With DFT (PBEsol), we obtain for Ba<sub>2</sub>Pb<sub>2</sub>ZrNb<sub>3</sub>O<sub>12</sub> (I4mm, no. 107) a volume of 13.6 Å3/atom.
With PET-OMat-S (machine-learned potential), we obtain for Ti<sub>4</sub>CrFe<sub>2</sub>Ni (11-20) (R3m, no. 160) (d<sub>slab</sub> = 4.2 Å) a surface formation energy of 2.01 J m⁻².
With DFT (r2SCAN), we obtain for the (10-10) surface of MgZnO2 (R-3m) (5.2 Å film) an ionization energy of 4.01 eV.
With revPBE, we obtain for an atomically thin sheet of TiPt<sub>2</sub>S<sub>2</sub>Se<sub>4</sub> (remark: doubtful: it includes the strain energy of another functional's geometry) a formation enthalpy of -0.57 eV atom⁻¹.
Calculations on beta-carborundum (110) (6.2 Å film with H-terminated surfaces) with AM05 yield an ionization energy of 5.05 eV.
With PET-OMAD-S (machine-learned potential), we obtain for 2H-WTe2 (P63/mmc) (remark: doubtful: it includes the strain energy of another functional's geometry) a formation enthalpy of -0.05 eV atom⁻¹. In experiments on WTe2 (Pmn21), the formation enthalpy is -38 kJ/mol (single crystal, 298.15 K, fluorine combustion calorimetry).
Calculations on strontium zirconium oxide (SrZrO<sub>3</sub>) (Pnma, no. 62) with rigid-ion Morse (force field) yield a volume of 14.0 Å3/atom. Experiment gives it a volume of 13.79 Å³/atom (diffraction).
Calculations on Pd-site Ag (Ag<sub>Pd</sub>) (site 2 of 3) in SrZrPd<sub>4</sub>Ga<sub>4</sub> (Cmm2, no. 35) (1 of 12 replaced) with DFT (PBE) yield a DOS within ~0.4 eV of E<sub>F</sub> of 0.585 states/eV per atom.
With DFT (LDA), we obtain for Cd<sub>2</sub>Al<sub>4</sub>Se<sub>5</sub>S<sub>3</sub> (Cm, no. 8) an excess enthalpy over a mechanical mixture of I41/amd CdAl<sub>2</sub>S<sub>4</sub> and I41/amd CdAl<sub>2</sub>Se<sub>4</sub> of 12.27 meV atom⁻¹.
With DFT (LDA), we obtain for HfWN2 (P-6m2) a cell parameter a of 2.900 angstrom, a c-axis lattice parameter of 5.802 angstrom, a calculated density of 15.34 g/cm^3, a mean nearest-neighbor separation of 2.175 angstrom and an average nearest-neighbor distance around N (CN = 6) of 2.217 angstrom.
Calculations on LiScBiNbO<sub>6</sub> (Pm, no. 6) with DFT (PBE) (remark: doubtful) yield a directionally averaged hole effective mass (harmonic mean) of 1.668 m_e.
Calculations on LiCrRu<sub>2</sub> (110) (Fm-3m, no. 225) (d<sub>slab</sub> = 6.2 Å) with DFT (PBE) (remark: doubtful) yield a DOS within ~0.2 eV of E<sub>F</sub> of 1.109 states/eV per atom.
With PBEsol+D3, we obtain for a sheet of tetradymite-type Sb2SeTe2 (R-3m) (1 layer) an ionization energy of 4.97 eV.
Calculations on T2-MgAl<sub>2</sub>C<sub>2</sub> (10-11) (d<sub>slab</sub> = 7.9 Å) with PBEsol+D3 (remark: doubtful: it includes the strain energy of another functional's geometry) yield a surface formation energy of 1.89 J m⁻².
Calculations on neutral O at an interstitial site (O<sub>i</sub>) in ordered Hf<sub>0.5</sub>Ti<sub>0.5</sub>Te<sub>2</sub> (P-3m1, no. 164) (cell size N<sub>atoms</sub> = 24) with PBE+D3(BJ) yield a DOS within ~0.4 eV of E<sub>F</sub> of 0.375 states/eV per atom.
Calculations on fcc elemental magnesium (001) (d<sub>slab</sub> = 6.8 Å) with PET-OMAD-S (machine-learned potential) yield a surface formation energy of 0.73 J m⁻². In the lab, Mg (P63/mmc) shows a mean surface energy of 0.79 J/m².
With PET-OMAD-S (machine-learned potential), we obtain for P substituting for As in LiAsSe2 (C2/m) (1 in 8) a ΔE<sub>sub</sub> of 0.18 eV.
Calculations on a (111)-oriented surface of cobalt metal (Co) (Fm-3m, no. 225) (d<sub>slab</sub> = 6.0 Å) with DFT (PBEsol) yield a work function of 5.16 eV. As measured, Co (fcc, Fm-3m) has a work function of 5 eV.
Calculations on a slab cut parallel to the (110) plane of vanadium monoboride (VB) (thickness ~8 Å, Nb replacing the outermost V atoms) with DFT (PBE) yield a work function of 4.05 eV.
Calculations on Ti<sub>2</sub>CO (11-20) (R-3m, no. 166) (d<sub>slab</sub> = 9.0 Å) with DFT (LDA) yield a surface formation energy of 3.13 J m⁻².
Calculations on Pb<sub>5</sub>SSe<sub>2</sub>Te<sub>2</sub> (R3m, no. 160) with PW91 yield an electron effective mass of 0.13 m_e.
With PBE+D3(BJ), we obtain for a sheet of NbO2 (P63/mmc) (1 layer) a DOS within ~0.2 eV of E<sub>F</sub> of 0.777 states/eV per atom.
Calculations on the (11-20) surface of SnSi2Ge3 (P3m1) (6.2 Å film, hydrogen-capped) with DFT (r2SCAN) yield an electron affinity χ of 3.23 eV.
Calculations on Cu<sub>3</sub>AgIn<sub>4</sub>S<sub>8</sub> (C2, no. 5) with hybrid DFT (HSE06) (remark: doubtful: it includes the strain energy of another functional's geometry) yield an excess enthalpy over a mechanical mixture of Ama2 AgInS<sub>2</sub> and Ama2 CuInS<sub>2</sub> of 5.546 meV atom⁻¹.
With DFT (LDA), we obtain for a neutral missing Hf atom (v<sub>Hf</sub>) in TiHfCN (R3m, no. 160) (cell size N<sub>atoms</sub> = 28) a DOS within ~0.4 eV of E<sub>F</sub> of 0.206 states/eV per atom.
Calculations on an atomically thin sheet of MoSeTe (P2<sub>1</sub>/m, no. 11) (N = 3 layers) with DFT (LDA) yield a DOS within ~0.2 eV of E<sub>F</sub> of 0.359 states/eV per atom.
With rSCAN, we obtain for the (11-20) surface of Si2GeSn (P3m1) (4.1 Å film, hydrogen-capped) an ionization energy of 5.68 eV.
With DFT (LDA), we obtain for a sheet of Bi4S3Te3 (C2/m) (2 layers) an electron affinity χ of 5.23 eV.
Calculations on MoRh (R-3m) (under -1% of biaxial strain in the (0001) plane ({111} on the underlying cubic axes)) with DFT (PBEsol) yield a cell parameter a of 2.694 angstrom and a c-axis lattice parameter of 13.53 angstrom.
With DFT (PBEsol), we obtain for In-site Zn (Zn<sub>In</sub>) in ordered In<sub>0.5</sub>Al<sub>1.5</sub>O<sub>3</sub> (R3, no. 146) (1 of 4 replaced) a cell parameter a of 4.942 angstrom, a c-axis lattice parameter of 13.29 angstrom, an average distance from the impurity site to the 6 nearest atoms of 2.124 angstrom and a volumetric strain based on volume per atom of -1.123 %.
Calculations on Au-site Mg (Mg<sub>Au</sub>) in sodium tetrafluoroaurate(III) (NaAuF<sub>4</sub>) (I4/mcm, no. 140) (1 of 4 replaced) with DFT (PBE) (remark: doubtful) yield a ΔE<sub>sub</sub> of -4.73 eV.
With DFT (PBEsol), we obtain for Ge-site Sb (Sb<sub>Ge</sub>) (site 1 of 6) in Sn<sub>5</sub>SiGe<sub>6</sub> (P3m1, no. 156) (16.7% Sb doping) a cell parameter a of 4.303 angstrom, a c-axis lattice parameter of 21.34 angstrom, an average distance from the impurity site to the 4 nearest atoms of 2.786 angstrom and a volumetric strain based on volume per atom of 4.644 %.